With DFT (r2SCAN), we obtain for a dilute Mn impurity in HfTa5C6 in C2/m, no. 12 an enthalpy of dissolution per Mn atom of 0.65 eV, a solution enthalpy ΔH_sol of Mn at the solid solubility limit of 0.77 eV and a volume change per Mn solute atom of -2.8 Å^3.
With r2SCAN+rVV10, we obtain for the (101) surface of Tb5Se6 in C2/m a vacuum work function of 3.0 eV.
Calculations on ScSnO in P4/nmm, no. 129 with DFT (r2SCAN) yield a cell volume per atom of 18 A^3/atom.
With DD-RSH-CAM with spin-orbit coupling, we obtain for Zn4BeS5 in I-4, no. 82 a theoretical E_g^dir − E_g (DD-RSH-CAM) of 0.00 eV.
With DFT (LDA), we obtain for Y3InN2 in P6_3/mmc, no. 194 a shear modulus of elasticity of 69 GPa and an E of 172 GPa.
With DFT (r2SCAN), we obtain for Ba2GeAs2 in P21/c a ρ_calc of 5.19 g/cc, an energy above the convex hull of competing phases of -16 meV per atom and an E_coh per atom of 3.84 eV/atom.
With a hydrogen-like model (on r2SCAN's band mass), we obtain for a Cu-site vacancy (VCu) in CuHg2BSe4 in I-4, no. 82 (remark: a hydrogen-like estimate) a HSE06 defect acceptor level above the VBM of 0.02 eV and a HSE06 depth of the defect's deepest level from the nearer band edge of 0.02 eV.
With DFT (r2SCAN), we obtain for Ti7Ta8PtC16 in P-1, no. 2 a cell volume per atom of 11 A^3/atom.
With hybrid DFT (HSE06), we obtain for Ba3Sn2 in P4_32_12, no. 96 a net magnetic moment μ of 0.0 μ_B/atom.
Calculations on Ca2CdP2 in Cmc2_1, no. 36 with hybrid DFT (HSE06) yield a cell volume per atom of 24 A^3/atom. Measurements on Ca2CdP2 (Cmc21) find a volume of 23.95 Å³/atom (296 K, diffraction).
With r2SCAN+rVV10, we obtain for Sn2WO5 in P2_1/c, no. 14 a ρ_calc of 6.36 g/cc, an energy above the convex hull of competing phases of 29 meV per atom and an E_coh per atom of 5.59 eV/atom.
With r2SCAN+U+rVV10, we obtain for 4H-strontium manganese trioxide a largest atomic magnetic moment of 2.49 μ_B, a saturation magnetization of 0.00 T and a min(E_non-FM) − E_FM of -75 meV per magnetic atom. When SrMnO3 (cubic, Pm-3m) is measured, the ordered moment is 2.6 μB (for Mn, 77 K).
With r2SCAN+rVV10, we obtain for CdSnAsP in Cc a ρ_calc of 5.27 g/cc, an energy above the convex hull of competing phases of 2 meV per atom and an E_coh per atom of 3.02 eV/atom.
Calculations on ZrNiGa in P-62m, no. 189 with DFT (r2SCAN) yield a shear modulus of elasticity of 84 GPa and an E of 214 GPa.
With hybrid DFT (HSE06), we obtain for CuHg2InSe4 in Cm, no. 8 a theoretical minimum vertical gap between the valence and conduction bands of 0.24 eV, a theoretical band gap with SOC of 0.19 eV, a ρ_calc of 6.85 g/cc and an energy above the convex hull of competing phases of 24 meV per atom.
With DFT (r2SCAN), we obtain for Sc2SnTe4 in C2/m, no. 12 a cell volume per atom of 32 A^3/atom.
With DFT (r2SCAN), we obtain for the (1-10) surface of Al11O15N in P1 (remark: may be polar) a surface formation energy of 1.7 J/m^2.
With r2SCAN+rVV10, we obtain for dibarium pyrophosphate in Pnma, no. 62 a ρ_calc of 4.17 g/cc, an energy above the convex hull of competing phases of -13 meV per atom and an E_coh per atom of 5.92 eV/atom. In experiments on it, the density is 3.9 g/cm³ (orthorhombic, 293 K).
With DFT (r2SCAN), we obtain for a (001) slab of KNaGdNbO5 in P4/nmm, no. 129 a surface formation energy of 0.6 J/m^2.
With r2SCAN+rVV10, we obtain for Mg2HgZn2Se5 in I-4m2 a hydrogenic donor binding energy of 20.7 meV, an a_B* of a hydrogen-like donor of 33.4 Å and a static relative permittivity ε_r screening a point charge of 10.5.
Calculations on (NO2)8PaSb7F48 in Immm, no. 71 with optB86b-vdW yield a ρ_calc of 3.51 g/cc and an energy above the convex hull of competing phases of 0 meV per atom.
Calculations on Fe3CoAl4 in P4/mmm, no. 123 (treated as non-magnetic) with DFT (r2SCAN) yield a heat of formation of -0.2 eV/atom.
With hybrid DFT (HSE06), we obtain for CuGeAsTe in I2_12_12_1, no. 24 (carriers: holes) a HSE06 hole effective mass along the lightest direction of 0.14 m0, a HSE06 hole effective mass along the heaviest direction of 0.35 m0, an assured hole density-of-states effective mass (HSE06) of 0.21 m0, a valence band complexity factor N_v*K* from HSE06 of 0.8, an assured hole Fermi surface complexity factor (HSE06) of 0.8 and a min[E_VB1(k) − E_VB2(k)] for the top two valence bands near the VBM (HSE06) of 0.11 eV.
With the study of a defect (r2SCAN, against HSE06's band edges), we obtain for Ti-site Fe (FeTi) in Ti2Sn3O10 in Cmm2, no. 35 a ΔE_f of the defect at midgap under optimal growth conditions for its formation of 0.61 eV.
With DFT (r2SCAN), we obtain for a (010) slab of hafnium digermanide in Cmcm, no. 63 an E_ad (intact H2O, r2SCAN) of -0.52 eV.
Calculations on Pb3TiO5 in P1, no. 1 with DFT (r2SCAN) yield a bulk elastic modulus of 25 GPa.
With r2SCAN+rVV10, we obtain for PbBi2Se4 in R-3m a heat of formation of -0.5 eV/atom.
With DFT (r2SCAN), we obtain for a (101) slab of BGGS in P1, no. 1 (remark: perhaps lowered by a distortion) a surface formation energy of 0.5 J/m^2.
Calculations on MnGaGe in Immm, no. 71 with DFT (r2SCAN) yield a largest atomic magnetic moment of 3.48 μ_B, a saturation magnetization of 0.00 T, a spin polarization ratio at the Fermi energy (absolute value) of 0.00 % and a min(E_non-FM) − E_FM of -114.4 meV per magnetic atom. In experiments on MnGaGe (Cu2Sb type, P4/nmm), the ordered moment is 1.66 μB (for Mn, M(I) site). In experiments on MnGaGe (P4/nmm), the saturation magnetisation is 0.417 T (293 K).
With HSE06 with spin-orbit coupling, we obtain for YInSe2 in R-3m a theoretical electronic band gap of 1.1 eV.
Calculations on stannite Cu2CdSiTe4 with DFT (r2SCAN) yield a ρ_calc of 5.77 g/cc, an energy above the convex hull of competing phases of 10 meV per atom and an E_coh per atom of 3.06 eV/atom. Experiment gives Cu2CdSiTe4 (I-42m) a density of 5.8811 g/cm³ (tetragonal, calculated from X-ray cell).
With DFT (r2SCAN), we obtain for hafnium lead carbide in P6_3/mmc, no. 194 a cell volume per atom of 18 A^3/atom.